Computed values

DFT-PBEsol run on TaSiC2 in P-4m2 finished: enthalpy of formation = 0.21 eV per atom
DFT-PBEsol run on zinc-blende ZnS in F-43m, +2% uniaxial strain along [110] finished: polycrystalline longitudinal sound velocity = 5.415 km s⁻¹, polycrystalline transverse sound velocity = 2.869 km s⁻¹, elastic Debye temperature θD = 355.9 K; vs expt.: unstrained ZnS (F-43m): transverse speed of sound = 2.776 km/s (295 K, Voigt-Reuss-Hill average of measured elastic constants); unstrained ZnS (zincblende, F-43m): Debye temperature = 315 K; unstrained ZnS (β, F-43m): longitudinal speed of sound = 5.51 km/s
DFT-PBEsol run on ordered Sc₀.₅In₀.₅N in No. 123, biaxially strained by -3% in the (001) plane finished: wavenumber of the lowest-lying optical phonon at the Brillouin zone centre (negative if imaginary) = 120.0 cm-1
DFT-PBEsol run on alpha-Pt₂Si, biaxially strained by -0.5% in the (001) plane finished: bulk resistivity at room temperature = 4.1 μΩ-cm; vs expt.: Pt2Si (I4/mmm): resistivity = 35.2 μΩ cm (film, 295 K, four-point probe)
DFT-PBEsol run on LiZnP in No. 216 finished: cell volume per atom = 15.2 Å^3/atom; vs expt.: volume = 16.08 Å³/atom (diffraction)
PET-OMAD-S (machine-learned potential) run on Al₅BN₆ in No. 157 finished: cell volume per atom = 9.6 Å^3/atom
GW (G₀W₀@PBE) run on Au₂S in No. 224, biaxially strained by +2% in the (001) plane finished: theoretical direct gap Eg,dir = 2.280 eV
revTPSS run on antifluorite K₂Te finished: theoretical band gap = 2.45 eV
DFT (r2SCAN) run on Sc₂GaN₃ in No. 139 finished: theoretical direct gap Eg,dir = 0.906 eV
HSE06@PBE run on cubic BAs finished: theoretical band gap = 1.83 eV; vs expt.: band gap = 1.82 eV (zincblende)
PET-OMat-S (machine-learned potential) run on Rb2PdC2 in P-3m1 finished: lattice thermal conductivity at room temperature, averaged over x, y and z = 4.532 W/m·K, basal-plane (⊥ c) lattice thermal conductivity at room temperature = 1.274 W/m·K, lattice thermal conductivity parallel to c (300 K) = 11.05 W/m·K, isotopically pure lattice thermal conductivity κ_pure at room temperature, averaged over x, y and z = 4.663 W/m·K
PET-OMat-S (machine-learned potential) run on NbRuGa₂ in No. 119 finished: cell volume per atom = 15.5 Å^3/atom